Within GGA-PBE, orthorhombic ordered Ta0.5Nb0.5O2 (space group Cmmm) is found to have a ΔE_f of -2.6 eV per atom.

Within GGA-PBEsol, cubic FePdAgIn (space group F-43m) is found to have a density of states at the Fermi level of 0.679 states/eV per atom, an average Fermi velocity of 4.076 10⁵ m/s, a DOS spin polarization near E_F of -52.60 % and a largest atomic spin magnetic moment of 3.074 Bohr magnetons.

tetragonal Pb2ZrSnO6 (space group I4/m) was studied in GGA-PBE, where its calculated minimum direct band gap equals 2.412 eV.

hexagonal InTe (space group P6_3/mmc) was studied in DFT-LDA, where its V/N equals 35 Å³ per atom. In the lab, InTe (Fm-3m) shows a volume of 29.22 Å³/atom (diffraction).

Within PBE+D3(BJ), HfNCl (space group R-3m) (+1% biaxial strain in the (0001) plane) is found to have a static relative permittivity of 11.

orthorhombic ordered Ta0.75Nb0.25C (space group Pmmm) (-0.75% [001] uniaxial strain) was studied in GGA-PBE, where its a-axis lattice constant equals 3.181 Å, its b equals 4.466 Å, its lattice parameter c equals 6.294 Å, its crystal density equals 12.70 g/cm^3, its ⟨d_NN⟩ equals 2.230 Å and its shortest Ta nearest-neighbour distance equals 2.227 Å.

A 2D sheet of HfSnSe2Te2 (in-plane strain: -0.5%, biaxial) was studied in GGA-PBE (remark: doubtful), where its work function φ equals 5.2 eV.

orthorhombic GeSc2SeTe3 (space group Imm2) was studied in r²SCAN, where its effective mass of electrons equals 0.43 m_e.

rhombohedral Ti2Ru4PtAl3 (space group R3m) (+3% [0001] uniaxial strain) was studied in r2SCAN+rVV10, where its calculated VBM–CBM gap equals 0.0 eV.

Within GGA-PBE, Mg2NbGeO6 (space group R3) is found to have a crystal density of 4.623 g/cm^3, a ⟨d_NN⟩ of 1.955 Å, an a-axis lattice constant of 5.232 Å, a lattice parameter c of 14.10 Å and a ⟨d_NN⟩ (Nb site, 6-fold coordination) of 2.040 Å.

rocksalt TiN (space group Fm-3m) (+0.75% [110] uniaxial strain) was studied in WC, where its DOS near E_F (about ±0.2 eV) equals 0.407 states/eV per atom and its average Fermi velocity equals 7.249 10⁵ m/s.

Within PET-OMat-S+D3(BJ) (machine-learned potential), hexagonal ordered W0.5Mo0.5O2 (space group P-6m2) is found to have a V/N of 12 Å³ per atom.

rhombohedral ZnAuScO4 (space group R3m) was studied in MACE-MPA-0 (machine-learned potential), where its ΔE_f equals -1.7 eV per atom.

orthorhombic Si4CGe3 (space group Amm2) (+1.5% [100] uniaxial strain) was studied in GGA-PBEsol, where its distance from Ge to its farthest first-shell neighbor equals 2.443 Å.

orthorhombic Li12Mn4SO11 (space group Amm2) was studied in GGA-PBEsol (remark: not the ground state), where its crystal density equals 2.892 g/cm^3, its ⟨d_NN⟩ equals 1.892 Å, its a-axis lattice constant equals 3.572 Å, its b equals 12.76 Å, its lattice parameter c equals 12.88 Å and its ⟨d_NN⟩ (Mn site, 4-fold coordination) equals 1.928 Å.

rhombohedral ordered Sn0.2Si0.8C (space group R3m) (P = 9 GPa) was studied in PW91, where its calculated VBM–CBM gap equals 1.0 eV.

Within GGA-PBE, hexagonal TaGeC2 (space group P6_3mc) is found to have a V/N of 13 Å³ per atom.

awaruite (Ni3Fe) was studied in GGA-PBE, where its V/N equals 11 Å³ per atom. Experiment gives it a volume of 11.14 Å³/atom (diffraction).

wurtzite CdS was studied in r²SCAN, where its hole effective mass (harmonic mean over directions) equals 0.404 m_e and its melting point equals 1541 K. As measured, CdS (P63mc) has a hole mass of 0.8 m_e (density-of-states) and a melting point of 1477 °C, or 1750 K.

Within r2SCANh, NaMnAs (space group P4/nmm) (+6.75% shear strain between [110] and [001]) is found to have a calculated VBM–CBM gap of 1.6 eV.

tetragonal CsKHCl (space group P4mm) was studied in SevenNet-l3i5 (machine-learned potential), where its lowest zone-center optical phonon frequency (negative if imaginary) equals 47.29 1/cm.

Within GGA-PBE, tetragonal Ba2Zr2N3F3 (space group P4mm) (-1.5% biaxial strain parallel to (001), zero out-of-plane strain) is found to have a ⟨d_NN⟩ of 2.244 Å, a shortest N nearest-neighbour distance of 1.913 Å and a distance from N to its farthest first-shell neighbor of 2.153 Å.

orthorhombic Rb2MnTe2 (space group Ibam) was studied in PET-OMat-S (machine-learned potential), where its V/N equals 41 Å³ per atom. Experiment gives it a volume of 39.08 Å³/atom (diffraction).

cubic CeOTe (space group F-43m) was studied in HSE, where its calculated minimum direct band gap equals 1.699 eV.